Formula; Space group; Functional; Remark; Heat of formation [eV per atom]; experimental value
Sn₂TiO₆; C222; DFT (PBE); -; -1.9; -
InAgRb₂Cl₆ double perovskite; Fm-3m; SCAN; doubtful: it includes the strain energy of another functional's geometry; -1.6; -
Al₂Sc₃YN₆; Pm; r2SCAN meta-GGA; -; -1.8; -
SiO2; Cc; WC; doubtful: it includes the strain energy of another functional's geometry; -2.8; formation enthalpy -907.4 kJ/mol (298.15 K, assessed thermochemical data)
BaSrHfTiO6; F-43m; DFT (PBE); -; -3.3; -
La2LuScO6; R3; PW91; doubtful: it includes the strain energy of another functional's geometry; -3.5; -
PtAgCuZn; Pmm2; DFT (PBEsol); -; -0.1; -
AlGaSe₃; Cm; PET-OMAD-S (machine-learned potential); -; -0.6; -